First-principles data

We ran rev-vdW-DF2 on LaPdTe (No. 187) and found that its average volume per atom is 25.8 Å^3/atom.

We ran DFT (r2SCAN) on Ag2HgSnSe2Te2 (Fmm2) and found that its average volume per atom is 31.0 Å^3/atom.

We ran DFT (r2SCAN) on 27R-silicon carbide (No. 160) (+1.5% [1-100] uniaxial strain) (remark: without LO-TO splitting) and found that its highest phonon wavenumber at q = 0 (without LO–TO splitting) is 957 1/cm. In the lab, unstrained SiC (3-layer polytype, F-43m) shows a highest zone-centre phonon of 795 cm⁻¹ (Raman).

We ran TASK on RbLiGeF6 (No. 149) (under +1.2% shear between [0001] and [1-100]) and found that its theoretical band gap is 9.32 eV.

We ran DFT (r2SCAN) on Cu7Si (No. 225) (-1% [110] uniaxial strain) and found that its volumetric mass density is 8.560 g/cc, its average nearest-neighbor distance ⟨dNN⟩ is 2.509 Å, its shortest bond length from Si to its first coordination sphere is 2.509 Å, its longest Si bond length in the first coordination shell is 2.537 Å and its mean lateral strain ε_lat is 0.319 %.

When ScSi2 (P6/mmm) is calculated with MACE-MPA-0 (machine-learned potential) (remark: without LO-TO splitting), the highest phonon wavenumber at q = 0 (without LO–TO splitting) is 443 1/cm.

When Ta2Nb2CN (No. 156) (-1% (0001) biaxial strain) is calculated with optB86b-vdW, the electronic density of states near the Fermi level (within about 0.2 eV) is 0.393 states/eV per atom, the strain energy is 4.057 meV atom⁻¹ and the mean biaxial stress (tension positive) is -4.681 GPa.

When Cs3KH4O4 (P1) is calculated with optB86b-vdW (remark: doubtful: it includes the strain energy of another functional's geometry), the formation energy from the elements is -1.42 eV per atom.

When InBi (indium bismuthide) (No. 216) is calculated with r²SCAN-L, the electronic density of states near the Fermi level (within about 0.4 eV) is 0.121 states/eV per atom.

We ran SevenNet-l3i5+D3(BJ) (machine-learned potential) on BeZnGe2As4 (No. 82) (-0.5% [110] uniaxial strain) and found that its strain energy is 0.118 meV atom⁻¹ and its uniaxial tensile stress (negative in compression) is -0.368 GPa.

When HfSnS2Te2 (No. 156) is calculated with LDA (VWN), the theoretical band gap is 0.00 eV.

We ran hybrid DFT (HSE06) on Sc2AlHg (No. 225) (keeping the Sc2AlIn lattice) and found that its lowest optical phonon frequency at Γ (imaginary shown as negative) is 112.2 1/cm.